HfS<sub>4</sub>Se<sub>4</sub>Ti<sub>2</sub>Zr (space group C2/m, no. 12), at 3 GPa
functional: rev-vdW-DF2
calculated E<sub>g</sub>: 0.00 eV

ReFe intermetallic (space group C2/m, no. 12)
functional: PBEsol+DMFT
calculated E<sub>g</sub>: 0.00 eV

InScN<sub>2</sub> (indium scandium nitride) (space group P-3m1, no. 164), P-3m1 order with 50% unlike pairs
functional: HSE12s
calculated E<sub>g</sub>: 2.21 eV

C6H4BrPO2 (space group P1), at 2 GPa
functional: r²SCAN+rVV10
calculated E<sub>g</sub>: 2.74 eV

strontium zirconium selenide (space group Pnma, no. 62), +1% uniaxial strain along [001], other dimensions held
functional: r²SCAN
calculated E<sub>g</sub>: 0.50 eV

Ca<sub>3</sub>GeO<sub>5</sub> (space group P-43m, no. 215), -1.5% biaxial strain in the (001) plane
functional: HSEsol
calculated E<sub>g</sub>: 3.95 eV

ZrPt<sub>6</sub>Cu intermetallic (space group P4/mmm, no. 123)
functional: LDA
calculated E<sub>g</sub>: 0.00 eV

IrCuAl intermetallic (space group Imma, no. 74)
functional: HISS
calculated E<sub>g</sub>: 0.00 eV

Pd3Nb2S8 (space group P-3m1)
functional: PBEsol+DMFT
calculated E<sub>g</sub>: 1.13 eV

C<sub>6</sub>H<sub>12</sub>O<sub>6</sub>Re<sub>2</sub>S<sub>2</sub> (space group P-1, no. 2), at 8 GPa
functional: TASK
calculated E<sub>g</sub>: 1.57 eV

Mg<sub>2</sub>SnCdS<sub>4</sub> (magnesium tin cadmium sulfide) (space group C2/m, no. 12)
functional: B3LYP
calculated E<sub>g</sub>: 1.73 eV

Ag<sub>2</sub>GeS<sub>3</sub> (space group Cmc2<sub>1</sub>, no. 36), -3.6% uniaxial strain along [010]
functional: LC-ωPBE
calculated E<sub>g</sub>: 6.88 eV
expt.: unstrained Ag2GeS3 (Cmc21): band gap = 1.98 eV (optical absorption edge)

SrMgTi<sub>2</sub>N<sub>4</sub> (strontium magnesium titanium nitride) (space group P4mm, no. 99)
functional: HSE12s
calculated E<sub>g</sub>: 2.04 eV

Be<sub>2</sub>Cd<sub>2</sub>SeTe<sub>3</sub> (space group P3m1, no. 156)
functional: HSE06
calculated E<sub>g</sub>: 1.54 eV

Cd<sub>3</sub>Se<sub>2</sub>Sn<sub>2</sub>Te<sub>3</sub> (space group C2/m, no. 12), on the lattice of Pb3Sn2Se2Te3
functional: HSE06
remark: doubtful
calculated E<sub>g</sub>: 0.40 eV

Ca2TaTiO6 (space group R3)
functional: PBEsol+DMFT
calculated E<sub>g</sub>: 0.00 eV